Computed values

Ga2AlPAs2 in Imm2, (010) surface, 5.9 Å film by DFT (PBEsol) => mean nearest-neighbor separation 2.394 Å, extent of the slab's atomic coordinates along the surface normal 4.431 Å, closest atom–atom distance 2.370 Å
Hf2Nb2C2PN in I4/mmm, F substituting for N, 1 in 4 by DFT (PBEsol) => average DOS within approximately ±0.4 eV of the Fermi level 0.425 states/eV per atom
rhombohedral VTiCN in R3m, Fe_{Ti}, sublattice concentration 1/7 by DFT (PBEsol) => average DOS within approximately ±0.4 eV of the Fermi level 0.473 states/eV per atom, spin polarization P close to the Fermi level 1.57 %, maximum local spin moment 1.942 μB
ZrTiSi2 in P21/m, (010) surface, 3.7 Å film by DFT (PBEsol) => work function φ 4.06 eV
trigonal In3GaSe3S in P3m1, Si_{Ga}, sublattice concentration 1/4 by PBE+D3(BJ) (remark: doubtful) => net spin magnetization integrated over the cell 0.329 μB, maximum local spin moment 0.029 μB
PbI2, Bi_{Pb} in a sheet, sublattice concentration 1/12 by DFT (r2SCAN) => VBM depth below vacuum 4.01 eV
monoclinic HfTiGeSi3 in C2 by DFT (PBEsol) => average DOS within approximately ±0.2 eV of the Fermi level 0.334 states/eV per atom
rhombohedral MgZnO2 in R-3m, (10-10)-oriented surface, 5.2 Å thick film by HSE06+D3(BJ) => VBM depth below vacuum 4.77 eV
scheelite LuVO4 by PET-OMat-S (machine-learned potential) => atomic volume 11.6 A^3/atom [measured: LuVO4 (I41/amd): volume = 12.80 Å³/atom (298 K, diffraction)]
rhombohedral NaBiTe2 in R-3m by AM05 => computed minimum direct band gap 1.260 eV
Nb2MoN3 in Cmcm by r2SCAN+D3(BJ)-ATM => computed band gap 0.00 eV
orthorhombic TiNbO4 in Pnc2 by DFT (PBEsol) => magnetic moment per atom 0.16 μB/atom